[vdW-DF-cx] PtGe (P6_3mc): volume = 17.0 Å³/atom; vs experimental value: PtGe (Pnma): volume = 16.14 Å³/atom (diffraction)
[DFT (LDA)] CoCuIn2 (P4/mmm) (remark: not the ground state): volume = 14.9 Å³/atom